MoTi3 (Fm-3m); r²SCAN; site magnetic moment (max.): 1.08 μB; saturation magnetisation μ_0M_s: 0.47 T; modulus of the electron spin polarization P(EF): 18 %
Fe5CoB2 (Pmmn); r²SCAN; site magnetic moment (max.): 2.95 μB; saturation magnetisation μ_0M_s: 2.07 T; modulus of the electron spin polarization P(EF): 30 %; FM stabilisation energy against the most favourable competing order: 9 meV per magnetic atom
Sr5Ru2O9 (I4/mmm); r²SCAN (remark: the magnetic order is undecided); site magnetic moment (max.): 1.08 μB; saturation magnetisation μ_0M_s: 0.00 T; modulus of the electron spin polarization P(EF): 0.00 %; FM stabilisation energy against the most favourable competing order: -1 meV per magnetic atom
YbB2 (P6/mmm); r²SCAN (remark: the magnetic order is undecided); site magnetic moment (max.): 0.39 μB; saturation magnetisation μ_0M_s: 0.00 T; modulus of the electron spin polarization P(EF): 0.00 %; FM stabilisation energy against the most favourable competing order: -1 meV per magnetic atom
ilmenite TiNiO3; r2SCAN+U; site magnetic moment (max.): 1.69 μB; saturation magnetisation μ_0M_s: 0.00 T; FM stabilisation energy against the most favourable competing order: -2 meV per magnetic atom; vs observed: ordered moment 2.3 μB (for Ni, neutron diffraction), saturation moment per atom 0.446 μB (in a saturating field, 1.5 K, pulsed-field magnetisation)
VNbO4 (C2/m); r2SCAN+U; site magnetic moment (max.): 1.47 μB; saturation magnetisation μ_0M_s: 0.00 T; FM stabilisation energy against the most favourable competing order: -7 meV per magnetic atom
VRh2O6 (P42/mnm); r²SCAN (remark: the magnetic order is undecided); site magnetic moment (max.): 0.23 μB; saturation magnetisation μ_0M_s: 0.11 T; modulus of the electron spin polarization P(EF): 9 %
NbLi4O4 (P2/c); r²SCAN (remark: the magnetic order is undecided); site magnetic moment (max.): 0.08 μB; saturation magnetisation μ_0M_s: 0.02 T; modulus of the electron spin polarization P(EF): 55 %; FM stabilisation energy against the most favourable competing order: 1 meV per magnetic atom
Ti6FeSbO16 (Pmmm); r2SCAN+U; site magnetic moment (max.): 4.01 μB; saturation magnetisation μ_0M_s: 0.00 T; FM stabilisation energy against the most favourable competing order: -9 meV per magnetic atom
NiFe3 (P4/mmm); r²SCAN; site magnetic moment (max.): 3.02 μB; saturation magnetisation μ_0M_s: 2.34 T; modulus of the electron spin polarization P(EF): 50 %; FM stabilisation energy against the most favourable competing order: 150 meV per magnetic atom
normal spinel Fe2ZnO4; r2SCAN+U; site magnetic moment (max.): 4.01 μB; saturation magnetisation μ_0M_s: 0.00 T; FM stabilisation energy against the most favourable competing order: -6 meV per magnetic atom; vs observed: ordered moment 3 μB (single crystal, for Fe, 6 K, single-crystal neutron diffraction); Fe2ZnO4 (spinel, Fd-3m): saturation magnetisation 0.319 T (film, nanostructure, sputtered, annealed 200 C in air, nanocrystalline, cation-disordered, field in plane)
V4TiC (I4/mmm); r²SCAN; site magnetic moment (max.): 0.95 μB; saturation magnetisation μ_0M_s: 0.00 T; modulus of the electron spin polarization P(EF): 0.00 %; FM stabilisation energy against the most favourable competing order: -49.3 meV per magnetic atom